Calculated properties

DFT (PBEsol) run on orthorhombic Au4CoGa (Cmmm) finished: volume = 16 Å3/atom
MACE-MPA-0 (machine-learned potential) run on MgZnSi2O6 (P3m1) finished: volume = 10 Å3/atom
CHGNet 0.3.0 (machine-learned potential) run on Mn23C6 (Fm-3m), at 3 GPa finished: volume = 10 Å3/atom; vs experiment: Mn23C6 (Fm-3m) at ambient pressure: volume = 10.25 Å³/atom (298 K, diffraction)
r2SCAN meta-GGA run on SiSn (Cm) finished: volume = 29 Å3/atom
PET-MAD-S 1.6 (machine-learned potential) run on orthorhombic Ta3W2Mo (Cmmm), -0.5% biaxial strain parallel to (100) finished: volume = 17 Å3/atom
PET-OMat-S (machine-learned potential) run on rhombohedral K5CuSb2 (R-3m) finished: volume = 37 Å3/atom
DFT (PBEsol) run on Ca2Ta2O7 (Fd-3m), +1% uniaxial strain along [110] finished: volume = 13 Å3/atom; vs experiment: unstrained Ca2Ta2O7 (Fd-3m): volume = 12.67 Å³/atom (diffraction)
PET-OMat-S (machine-learned potential) run on tetragonal LuNiC2 (P4/nmm) finished: volume = 11 Å3/atom
PET-MAD-S 1.6+D3(BJ) (machine-learned potential) run on GeAsSe (Pnna), +1.5% biaxial strain in the (001) plane finished: volume = 26 Å3/atom; vs experiment: unstrained GeAsSe (Pnna): volume = 24.94 Å³/atom (diffraction)
r2SCAN meta-GGA run on rhombohedral InGa5BN7 (R3m) finished: volume = 11 Å3/atom
r2SCAN+D3(BJ) run on triclinic C10H9BrN2O (P-1) finished: volume = 10 Å3/atom
r2SCAN meta-GGA run on rhombohedral Al2B3P4As (R3m), -2% biaxial strain parallel to (0001) finished: volume = 15 Å3/atom
EAM (force field) run on cubic titanium trialuminide, +0.75% biaxial strain parallel to (001) finished: volume = 17 Å3/atom
HSE06 hybrid DFT run on triclinic GaB4As3PSb (P1), at 12 GPa finished: volume = 14 Å3/atom
r2SCAN+D3(BJ) run on MoTaS2Se2 (P-6m2), +0.8% biaxial strain in the (0001) plane finished: volume = 20 Å3/atom
r2SCAN meta-GGA run on cubic VF3Cl (Pm-3m) finished: volume = 12 Å3/atom